Calculations on Bi2LaCs3O6 in P-3m1 with r²SCAN+rVV10 yield a hole effective mass mh* in the (001) plane of 2.5 m_e and a hole effective mass along the c axis of 1.7 m_e.
With DFT (r2SCAN), we obtain for CdLa2GeO6 in R-3 a hole effective mass mh* in the (001) plane of 3.0 m_e and a hole effective mass along the c axis of 2.2 m_e.
With DFT (r2SCAN), we obtain for NbRhSr4O8 in Cmmm an effective hole mass parallel to a of 1.3 m_e, a hole effective mass along the c axis of 1.3 m_e and a b-axis hole effective mass of 48 m_e.
With DFT (r2SCAN), we obtain for KAsH2 in Pmmn a b-axis hole effective mass of 0.33 m_e, a hole effective mass along the c axis of 1.3 m_e and an effective hole mass parallel to a of 2.8 m_e.
With r²SCAN+rVV10, we obtain for C24H20AlCl4P in I-4 a hole effective mass mh* in the (001) plane of 16 m_e and a hole effective mass along the c axis of 4.2 m_e.
Calculations on BiBa3O3Cl3 in Pnma with r²SCAN+rVV10 yield an effective hole mass parallel to a of 6.9 m_e, a b-axis hole effective mass of 22 m_e and a hole effective mass along the c axis of 39 m_e.
Calculations on PdCuRbF5 in Pnma with DFT (r2SCAN) yield an effective hole mass parallel to a of 1.3 m_e, a hole effective mass along the c axis of 5.7 m_e and a b-axis hole effective mass of 38 m_e.
Calculations on cesium calcium phosphate (CsCaPO4) in P21/m with DFT (r2SCAN) yield a b-axis hole effective mass of 9.8 m_e, a hole effective mass at 3° from the a axis of 12 m_e and a hole eff. mass (3° from ab-plane normal) of 22 m_e.
With r²SCAN+rVV10, we obtain for Ga2Te2S in Cc a valence-band hole effective mass at an angle of 14° to c of 0.52 m_e and a hole mass mh (⊥ to that direction) of 2.4 m_e.
Calculations on TiRb2Br4F2 in I4/mmm with r²SCAN+rVV10 yield a hole effective mass mh* in the (001) plane of 0.79 m_e and a hole effective mass along the c axis of 21 m_e.
Calculations on C15H12Cl2O2 in P-1 with r²SCAN+rVV10 yield a mh* (4° from b) of 1.4 m_e, a hole eff. mass (17° from ab-plane normal) of 2.4 m_e and a mh at 22° to the (100) plane normal of 36 m_e.
With r²SCAN+rVV10, we obtain for HgGaAlSe2S2 in C2 a valence-band hole effective mass at an angle of 6° to c of 0.46 m_e, a b-axis hole effective mass of 0.93 m_e and a mh at 6° to the (100) plane normal of 0.96 m_e.
With DFT (r2SCAN), we obtain for YKO2 in P63/mmc a hole effective mass mh* in the (001) plane of 2.6 m_e and a hole effective mass along the c axis of 11 m_e.
With DFT (r2SCAN), we obtain for SmLaRb2O4 in P2/m a hole effective mass at 5° from the a axis of 0.88 m_e, a b-axis hole effective mass of 1.7 m_e and a hole eff. mass (5° from ab-plane normal) of 3.4 m_e.
Calculations on Ca3PuO6 in R-3 with DFT (r2SCAN) yield a hole effective mass mh* in the (001) plane of 20 m_e and a hole effective mass along the c axis of 23 m_e.
Calculations on Nb2CaN4 in Cmcm with DFT (r2SCAN) yield an effective hole mass parallel to a of 0.42 m_e, a hole effective mass along the c axis of 0.51 m_e and a b-axis hole effective mass of 0.91 m_e.
Experiment gives GeS (orthorhombic layered, Pnma) a hole mass of 1.59 m_e (along b, 77 K, ARPES) and a hole mass of 2.44 m_e (along c, 77 K, ARPES). With r²SCAN+rVV10, we obtain for germanium monosulfide (GeS) in I4/m a hole effective mass mh* in the (001) plane of 0.84 m_e and a hole effective mass along the c axis of 5.3 m_e.
With DFT (r2SCAN), we obtain for TcNa2CsO4 in I-42m a hole effective mass mh* in the (001) plane of 5.7 m_e and a hole effective mass along the c axis of 4.6 m_e.
With DFT (r2SCAN), we obtain for CrAgSrSe3 in P21/m a b-axis hole effective mass of 0.26 m_e, an effective hole mass parallel to a of 1.2 m_e and an effective mass of holes along c* of 27 m_e.
With DFT (r2SCAN), we obtain for AgH3F4 in R-3c a hole effective mass mh* in the (001) plane of 4.6 m_e and a hole effective mass along the c axis of 10 m_e.
With r²SCAN+rVV10, we obtain for NaCuUTe3 in Cmcm a hole effective mass along the c axis of 0.82 m_e and an effective hole mass parallel to a of 27 m_e.
With DFT (r2SCAN), we obtain for Pa2BiRb3O9 in P-3m1 a hole effective mass mh* in the (001) plane of 1.5 m_e and a hole effective mass along the c axis of 1.1 m_e.
With r²SCAN+U, we obtain for Ni2Ra2FrF9 in R3m a hole effective mass mh* in the (001) plane of 5.8 m_e and a hole effective mass along the c axis of 15 m_e.
Calculations on BeLuTlS3 in Cmcm with DFT (r2SCAN) yield a hole effective mass along the c axis of 0.57 m_e, a b-axis hole effective mass of 0.57 m_e and an effective hole mass parallel to a of 0.95 m_e.